{"compound": "cubic LiMgP", "space_group": "P-43m, #215", "method": "LAK", "magnetic moment [μB/atom]": 0.00}
{"compound": "trigonal KSr2SbI2", "space_group": "P-3m1, #164", "method": "HSE06 hybrid DFT", "computed smallest direct band-gap energy Eg,dir [eV]": 1.95}
{"compound": "tetragonal barium neodymium niobate", "space_group": "I4/m, #87", "system": "spin-unpolarized", "method": "DFT (PBE)", "formation energy per atom [eV atom⁻¹]": -3.00}
{"compound": "monoclinic Ba2SrZr2O7", "space_group": "Cc, #9", "system": "pH: 7", "method": "a Pourbaix diagram (r2SCAN, with tabulated energies of ions and oxides)", "energy above the Pourbaix hull at pH = 7 and E = 1.23 V [eV atom⁻¹]": 0.38, "atomic fraction lost to dissolution or gas evolution at pH 7 and 1.23 V (excluding O and H) [%]": 60, "volume ratio of oxygen-containing solid products to the parent phase at pH 7 and 1.23 V": 0.4}